HfNbFe (Imma)
functional: HISS
calculated band gap: 0.00 eV

Au3Sn6BiSb2 (C2/m), +1.5% uniaxial strain along [001]
functional: HISS
calculated band gap: 0.00 eV

TaZrMo₂P₄ (Amm2, No. 38)
functional: GGA-PBEsol
E_f: -0.94 eV per atom

Ir₃RhIn₄ (Im-3m, No. 229)
functional: PET-OMAD-S (machine-learned potential)
remark: doubtful: the cell and its end members may not have kept one structure
mixing energy relative to RhIn and IrIn in the Pm-3m structure: -1.063 meV atom⁻¹

Zr3N2 (R-3m)
functional: DFT-LDA
electronic density of states near the Fermi level (within about 0.2 eV): 0.523 states/eV per atom

HfGeO₄ (C2/m, No. 12)
functional: HSE
calculated direct band gap: 5.738 eV

VRuAs (F-43m, No. 216)
functional: r²SCAN
remark: without LO-TO splitting
top zone-centre optical mode: 260 cm-1

BaMn₂Sn₂ (I4/mmm, No. 139)
functional: PBEsol+SOC
electronic density of states near the Fermi level (within about 0.2 eV): 0.394 states/eV per atom
maximum local spin moment: 3.734 μB
largest magnitude of the atomic orbital moment μ_L: 0.017 μB

PdPtAgIn (I4/mmm, No. 139)
functional: r²SCAN
E_f: -0.35 eV per atom

Rh2O3(II)-type Ga₂O₃, +2% uniaxial strain along [001]
functional: GGA-PBEsol
softest optical mode frequency at q = 0 (negative if unstable): 130.5 cm-1

KRb₂InCl₆ (R-3, No. 148)
functional: TPSSh
calculated direct band gap: 4.994 eV

BaSrSn (F-43m)
functional: MS-PBEl
E_f: -0.61 eV per atom

Ta₄Ti₂C₃ (P31m, No. 157)
functional: r2SCAN+SOC
electronic density of states near the Fermi level (within about 0.2 eV): 0.690 states/eV per atom

B1 HfC, +1.5% uniaxial strain along [110]
functional: GGA-PBEsol
electronic density of states near the Fermi level (within about 0.2 eV): 0.145 states/eV per atom
directionally averaged bare plasma frequency: 3.550 eV
direction-averaged resistivity scaling figure of merit (ρ_0λ): 26.69 10⁻¹⁶ Ω m²
ΔE vs. the undeformed cell: 3.632 meV atom⁻¹
uniaxial normal stress (compression negative): 6.427 GPa

2H-NbS₂, +6.75% shear strain between [1-100] and [0001]
functional: rev-vdW-DF2
calculated band gap: 0.00 eV
lab value: unstrained NbS2 (P63/mmc): band gap = 0 eV (a metal, no gap)

ZrTiB₄ (P6/mmm, No. 191), 1 + 1 superlattice
functional: r²SCAN
electronic MFP λ_e (T = 300 K): 42.07 nm

Al₃P₂As (P-4m2, No. 115), at 1 GPa
functional: GGA-PBEsol
softest optical mode frequency at q = 0 (negative if unstable): 74.12 cm-1
lattice thermal conductivity (κ_xx + κ_yy + κ_zz)/3 at 300 K: 35.05 W/m·K
basal-plane (⊥ c) lattice thermal conductivity at T = 300 K: 41.03 W/m·K
lattice thermal conductivity parallel to c (300 K): 23.08 W/m·K
isotopically pure lattice thermal conductivity κ_pure at 300 K, averaged over x, y and z: 35.05 W/m·K

Hf₂ZnN (R-3m, No. 166), -1.2% biaxial strain in the (0001) plane
functional: HSE
remark: doubtful
Fermi-surface average of v_F: 5.881 10⁵ m/s

Zr2CO (R-3m), +1% uniaxial strain along [0001]
functional: HSE
calculated band gap: 0.00 eV

Ti4AsPS4 (P2/m)
functional: HSE06+D3(BJ)
electronic density of states near the Fermi level (within about 0.4 eV): 0.342 states/eV per atom
G_VRH: 44.45 GPa
isotropic Young's modulus in the Voigt–Reuss–Hill (VRH) scheme: 109.9 GPa
max. Γ phonon freq. (computed cell): 443.4 cm-1
mixing energy relative to Ti₂PS₂ and Ti₂AsS₂ in the R-3m structure: 1.624 meV atom⁻¹
ν_VRH: 0.236

YPtAu₂ (P4/mmm, No. 123)
functional: HSE
softest optical mode frequency at q = 0 (negative if unstable): 59.42 cm-1

Ti₂MoCu (Fm-3m, No. 225)
functional: EAM (force field)
longitudinal acoustic velocity (polycrystalline average): 5.346 km s⁻¹
transverse elastic wave velocity in the polycrystal: 2.712 km s⁻¹
Debye temperature (elastic): 359.6 K

TiWGe₂Si₂ (C2, No. 5)
functional: MS-B86bl
electronic density of states near the Fermi level (within about 0.2 eV): 0.396 states/eV per atom

GaGePb (R-3m, No. 166)
functional: r²SCAN
electronic density of states near the Fermi level (within about 0.2 eV): 0.300 states/eV per atom

Ga2Al2PSb3 (Fmm2)
functional: GGA-PBEsol
remark: doubtful
total (electronic + ionic) dielectric constant: 15.5

ScTiP₂ (R-3m, No. 166), at 20 GPa
functional: DFT-LDA
electronic density of states near the Fermi level (within about 0.2 eV): 0.451 states/eV per atom
Fermi-surface average of v_F: 4.813 10⁵ m/s

Cd2Zn2TeS3 (Cm)
functional: TPSSh
calculated band gap: 1.12 eV

ZnAlInTiO₆ (R3, No. 146)
functional: GGA-PBEsol
transverse elastic wave velocity in the polycrystal: 3.412 km s⁻¹
Debye temperature (elastic): 521.0 K

Ti₂PtNiAl₂ (P-6m2, No. 187)
functional: DFT-LDA
atomic volume: 13.9 Å^3/atom

Bi₂ScAlO₆ (R-3, No. 148)
functional: EV93
electron band mass: 0.53 mₑ

Ag₂AuTlTiS₄ (P-42m, No. 111)
functional: MACE-MPA-0 (machine-learned potential)
remark: without LO-TO splitting
top zone-centre optical mode: 354 cm-1

Ga₂TaAsO₈ (Cmmm, No. 65)
functional: r²SCAN
softest optical mode frequency at q = 0 (negative if unstable): -64.42 cm-1
mean high-frequency relative permittivity: 4.556
long-wavelength index of refraction (isotropic average): 2.135